Calculated properties

orthorhombic Cs2Cd3Te4 (Ibam)
functional: hybrid DFT (HSE06)
calculated smallest direct gap: 2.49 eV
measured: band gap = 2.45 eV (single crystal, direct, undoped)

monoclinic MnF3 (manganese trifluoride) (C2/m)
functional: hybrid DFT (HSE06)
calculated smallest direct gap: 4.00 eV
ρ_calc: 3.35 g/cm3
measured: MnF3 (triclinic, distorted rhombohedral, P-1): density = 3.66 g/cm³ (powder, X-ray diffraction)

rhombohedral (H3O)LiSO4 (R3)
functional: hybrid DFT (HSE06)
calculated smallest direct gap: 7.43 eV

K2MnF4 (I4/mmm)
functional: hybrid DFT (HSE06)
calculated smallest direct gap: 4.93 eV

orthorhombic Nd4Cu3MoO12 (Pmn21)
functional: DFT (r2SCAN)
remark: 4f levels left out
calculated smallest direct gap: 1.12 eV

monoclinic Li3AlS3 (C2)
functional: hybrid DFT (HSE06)
calculated smallest direct gap: 4.96 eV

MgSnN2 (Pna21)
functional: r2SCANh
calculated smallest direct gap: 2.26 eV
ρ_calc: 5.14 g/cm3
E_hull (compound itself excluded from the hull): -103 meV per atom
measured: MgSnN2 (alloy, Fm-3m): band gap = 2.3 eV

orthorhombic Ag5SbS4Cl2 (Amm2)
functional: hybrid DFT (HSE06)
calculated smallest direct gap: 1.74 eV

KPrO2 (R-3m)
functional: hybrid DFT (HSE06)
remark: 4f levels left out
calculated smallest direct gap: 5.12 eV

monoclinic BHS (Cc)
functional: hybrid DFT (HSE06)
calculated smallest direct gap: 4.56 eV

triclinic Li3MgTaO5 (P-1)
functional: DFT (r2SCAN)
calculated smallest direct gap: 5.15 eV

cubic Tl3SbTe4 (I-43m)
functional: hybrid DFT (HSE06)
calculated smallest direct gap: 0.39 eV

monoclinic CaBe3F8 (C2)
functional: hybrid DFT (HSE06)
calculated smallest direct gap: 9.63 eV
ρ_calc: 2.05 g/cm3
E_hull (compound itself excluded from the hull): 58 meV per atom

CsRbCl2 (R-3m)
functional: DFT (r2SCAN)
calculated smallest direct gap: 5.50 eV

rhombohedral CoSiO3 (cobalt metasilicate) (R-3)
functional: r2SCAN+U
calculated smallest direct gap: 3.37 eV

tetragonal CsAgBr3 (I4/mmm)
functional: HSEsol
calculated smallest direct gap: 0.32 eV
ρ_calc: 4.97 g/cm3
E_hull (compound itself excluded from the hull): -6 meV per atom

AcCl3 (P63/m)
functional: hybrid DFT (HSE06)
calculated smallest direct gap: 6.41 eV

monoclinic PaN2 (C2/m)
functional: DFT (PBEsol)
calculated smallest direct gap: 1.02 eV

PtAu2Cl4 (C2/m)
functional: hybrid DFT (HSE06)
calculated smallest direct gap: 3.32 eV

tetragonal ordered NaIn0.5Al0.5Se2 (I-4)
functional: hybrid DFT (HSE06)
calculated smallest direct gap: 2.94 eV

rhombohedral Na2WBr6 (R-3)
functional: r2SCAN+rVV10
calculated smallest direct gap: 0.35 eV

BaAgTeCl (P4/nmm)
functional: hybrid DFT (HSE06)
calculated smallest direct gap: 2.18 eV

tetragonal Fe2SnS4 (I4)
functional: DFT (r2SCAN)
calculated smallest direct gap: 1.09 eV

hexagonal RbCl3 (P6222)
functional: hybrid DFT (HSE06)
calculated smallest direct gap: 3.49 eV

trigonal ordered Bi2Te1.5Se1.5 (P-3m1)
functional: hybrid DFT (HSE06)
calculated smallest direct gap: 0.76 eV

orthorhombic CaTaO2N (calcium tantalum oxynitride) (I212121)
functional: hybrid DFT (HSE06)
calculated smallest direct gap: 2.43 eV
ρ_calc: 7.22 g/cm3
E_hull (compound itself excluded from the hull): 28 meV per atom
measured: CaTaO2N (perovskite, Pnma): optical gap = 2.4 eV (powder, 298 K, diffuse reflectance onset)

orthorhombic Na2PtSe2 (Cmc21)
functional: hybrid DFT (HSE06)
calculated smallest direct gap: 2.39 eV

monoclinic Rb2SnI6 (rubidium hexaiodostannate) (P21/c)
functional: hybrid DFT (HSE06)
calculated smallest direct gap: 1.37 eV

tetragonal Na2MgSnS4 (I-42m)
functional: DFT (r2SCAN)
calculated smallest direct gap: 2.33 eV

trigonal NaBiHgF6 (P3)
functional: hybrid DFT (HSE06)
calculated smallest direct gap: 5.34 eV

trigonal NaMgGaH6 (P-31c)
functional: hybrid DFT (HSE06)
calculated smallest direct gap: 3.16 eV

tetragonal Cs2SrCl4 (I4/mmm)
functional: HSEsol
calculated smallest direct gap: 6.23 eV
ρ_calc: 3.07 g/cm3
E_hull (compound itself excluded from the hull): 20 meV per atom